* Cd4MgS5 (R3m): DFT-PBEsol (remark: without LO-TO splitting) ω_max(Γ) 364 1/cm
* chalcopyrite silver gallium sulfide (I-42d), -1.5% biaxial strain in the (001) plane: DFT-PBEsol (remark: without LO-TO splitting) ω_max(Γ) 357 1/cm; vs experimental value: unstrained AgGaS2 (I-42d): highest zone-centre phonon 368.3 cm⁻¹ (E(TO) mode)